GdVO4 (I41/amd), Si substituting for O, 4.17% Si
functional: HSE06 hybrid DFT
theoretical E_LUMO − E_HOMO: 1.401 eV
net magnetic moment of the simulation cell (spin only): 44 Bohr magnetons
highest spin magnetic moment among all atomic sites: 6.953 Bohr magnetons

zinc-blende boron phosphide, (110)-oriented surface, 9.6-Å-thick slab
functional: HSE06 hybrid DFT
theoretical minimum direct band gap: 2.347 eV
measured: BP (F-43m): smallest direct gap 4.25 eV (film, photo- and electroreflectance)

Pt2AgS3 (P-3m1)
functional: HSE06 hybrid DFT
harmonic mean of the directional hole effective masses: 0.739 m_e

HfZr2Cu (P4/mmm)
functional: DFT (PBEsol)
volume per atom: 19 Å³/atom

ordered In0.375Ga0.25Al0.375As (Cm), Ge incorporated on the Al sublattice (Ge_Al) (site 1 of 3), substituted fraction x = 1/9
functional: HSE06 hybrid DFT
remark: doubtful: it includes the strain energy of another functional's geometry
substitution energy E_sub: 2.1 eV

Pt3Ni5 (P4/mmm), (110) surface, 3.8 Å film
functional: r2SCAN meta-GGA
net magnetization: 0.8 μB per atom

CaMg5Pt6 (Cmmm), Pb incorporated on the Mg sublattice (Pb_Mg) (site 2 of 3), substituted fraction x = 1/15
functional: HSE12
mean density of states in a window of roughly ±0.4 eV centred on EF: 0.185 states/eV per atom

GaAl2N3 (Cc), (010) surface, 14.1 Å film
functional: r2SCAN meta-GGA
theoretical minimum direct band gap: 2.932 eV
measured: GaAl2N3 (alloy, P63mc): band gap 4.87 eV (film, optical transmittance and reflectance)

Sc3NiGa3Ge2 (P-62m)
functional: r2SCAN meta-GGA
mean density of states in a window of roughly ±0.2 eV centred on EF: 0.496 states/eV per atom

Nb2MoGa2 (P4/mbm), (101) surface, 10.9 Å film
functional: HISS
theoretical bandgap energy: 0.0 eV

Mg2CdTeO6 (R3)
functional: HSE06 hybrid DFT
theoretical widest gap in the density of states around EF: 3.694 eV
theoretical E_LUMO − E_HOMO: 3.694 eV

Rh2PdAl3 (P4/mmm)
functional: HSE06 hybrid DFT
mean density of states in a window of roughly ±0.4 eV centred on EF: 0.236 states/eV per atom

PdNiF2 (R-3m), (11-20)-oriented surface, 5.7-Å-thick slab
functional: DFT (PBEsol)
net magnetization: 0.4 μB per atom

ordered Hf0.5Ti0.5Si2 (Pmma)
functional: HSE06 hybrid DFT
mean density of states in a window of roughly ±0.4 eV centred on EF: 0.212 states/eV per atom

TiSnPtS6 (Cm), neutral native Pt interstitial (Pt_i), supercell of 27 atoms
functional: DFT-LDA
theoretical E_LUMO − E_HOMO: 0.000 eV

zinc orthovanadate (Zn3V2O8) (Cmce), Fe incorporated on the vanadium sublattice (Fe_V), substituted fraction x = 1/4
functional: WC
substitution energy E_sub: 5.9 eV